Calculated properties

MgAl₂O₄ spinel by revTPSS (remark: without LO-TO splitting) → ω_max(Γ) 746 cm^-1 [lab value: highest zone-centre phonon 768 cm⁻¹ (cubic spinel, single crystal, confocal Raman)]
monoclinic KLuW₂O₈ by GGA-PBE (remark: without LO-TO splitting) → ω_max(Γ) 907 cm^-1
CaF₂ (space group Fm3̄m, No. 225) by rVV10 (remark: without LO-TO splitting) → ω_max(Γ) 323 cm^-1 [lab value: highest zone-centre phonon 323 cm⁻¹ (fluorite, single crystal, 300 K, Raman spectroscopy)]
1T-ZrS₂ by r²SCAN (remark: without LO-TO splitting) → ω_max(Γ) 327 cm^-1 [lab value: highest zone-centre phonon 332.7 cm⁻¹ (1T trigonal (phase I), powder, Raman scattering)]
2H-WSe₂ by PET-MAD, harmonic, on a structure that the potential relaxed and DFT didn't (remark: without LO-TO splitting) → ω_max(Γ) 312 cm^-1 [lab value: highest zone-centre phonon 310 cm⁻¹ (resonant Raman scattering)]
rocksalt CdO by LAK (remark: without LO-TO splitting) → ω_max(Γ) 245 cm^-1 [lab value: highest zone-centre phonon 262 cm⁻¹ (rocksalt, infrared measurements)]
B1 MgS by r2SCAN+rVV10 (remark: without LO-TO splitting) → ω_max(Γ) 244 cm^-1 [lab value: highest zone-centre phonon 240 cm⁻¹ (infrared spectroscopy)]
B2 CsCl by PBE0 (remark: without LO-TO splitting) → ω_max(Γ) 81 cm^-1 [lab value: CsCl (Pm-3m): highest zone-centre phonon 101 cm⁻¹ (film, far-infrared transmission)]